Formula, Space group, Case, Functional, Remark, Result, experiment
tetragonal Heusler Rh2CoSb, -, "Ni_Co defect, 1 in 8", r2SCAN meta-GGA, -, lattice constant a 4.023 Å; lattice constant c 7.195 Å; mean distance from the doped site to its 12 nearest neighbours 2.742 Å; change in volume per atom -0.063 %, -
Y5Ir2Ga, Fmmm, "Hg substituting for Ga, 1 in 4", GGA-PBEsol, -, substitution energy -0.21 eV, -
GeSbSe, C2/m, "sheet, 2 layers", r²SCAN+rVV10, -, ionization potential 4.76 eV, -
Pb2SnSe3, "P2/m, #10", "S_Se defect (site 3 of 4), 1 in 12", HSE06 hybrid DFT, "doubtful: the cells may differ in a second way, such as a distortion that only some of them made, so their differences needn't come from the stated change", calculated widest gap near the Fermi level 0.329 eV; calculated gap between filled and empty levels 0.329 eV, "Pb2SnSe3 (alloy, Fm-3m): band gap 0.1 eV (film, doped, 2 K, infrared Landau-level magneto-spectroscopy)"
PdAg2, "Pnma, #62", "(001) surface, 4.5 Å film", GGA-PBEsol, -, surface energy 1.28 J/m2, -
Ti3Zn3N, Fd-3m, "V substituting for Ti, 1 in 12", r²SCAN+SOC, -, substitution energy 0.66 eV, -
TaNb3As2P2, "Cm, #8", -, PET-OMat-S (machine-learned potential), -, formation energy -0.80 eV/atom, -
Ti3VWC5, "R3m, #160", "v_C^0 defect (site 1 of 5), 40-atom cell, from the pure elements", GGA-PBEsol, -, formation energy 0.10 eV, -
NaF3, "R-3m, #166", "(11-20) surface, 7.4 Å film", HSE12, -, calculated smallest direct gap 4.825 eV, -
Li4SSe, P4/mmm, "(101) surface, 13.4 Å film", HSE06 hybrid DFT, -, ionization potential 5.16 eV, -
In4Se3S, -, "Sb substituting for Se (site 3 of 3) in a sheet, 1 in 12", r2SCAN meta-GGA, -, substitution energy 2.26 eV, -
CuGa2Te4, "I-42m, #121", "(101) surface, 5.2 Å film", PET-OMAD-S (machine-learned potential), -, surface energy 0.41 J/m2, -
SrSn2Se3, "P-3m1, #164", "Sr_i^0 defect, 24-atom cell, from the pure elements", MACE-MPA-0 (machine-learned potential), doubtful, formation energy -0.83 eV, -
Cs3Tl2GaO6, C2/m, -, GGA-PBEsol, -, formation energy -1.19 eV/atom, -
Mn4NiAuN2, P-6m2, "(11-20) surface, 4.2 Å film", HSEsol, -, magnetic moment 2.04 μB/atom, -
TaMo, "C2/m, #12", "(100) surface, 4.0 Å film", DFT-LDA, -, density of states within about 0.2 eV of the Fermi level 1.278 states/eV per atom, -
SnGeSeTe, "R3m, #160", "(010) surface, 4.2 Å film", AM05, -, electron affinity 3.71 eV, -
Sr2SbBr, "I41/amd, #141", "(101) surface, 17.5 Å film", HSE12, doubtful: it includes the strain energy of another functional's geometry, surface energy 0.37 J/m2, -
CrCoP, "Pnma, #62", "(010) surface, 3.5 Å film", HSE12, doubtful: it includes the strain energy of another functional's geometry, surface energy 1.72 J/m2, -
In2Ga2AsSb3, "P3m1, #156", "(11-20) surface, 6.6 Å film", r2SCAN meta-GGA, -, calculated smallest direct gap 0.802 eV, -
La2CoMnO6, "P21/c, #14", "(010) surface, 10.8 Å film", HSE06 hybrid DFT, -, largest spin moment on one atom 2.815 μB, -
WZ AlAs, -, -, GFN1-xTB (tight binding), -, bulk modulus 67 GPa, AlAs (F-43m): bulk modulus 74 GPa (X-ray diffraction in a diamond anvil cell)
Ti2ZnN MAX phase, -, "Hg_Zn defect, 25% Hg", DFT-LDA, -, density of states within about 0.4 eV of the Fermi level 0.555 states/eV per atom, -
VIr2Al8, Immm, "(001) surface, 11.1 Å film", HSE06 hybrid DFT, -, density of states within about 0.2 eV of the Fermi level 0.320 states/eV per atom, -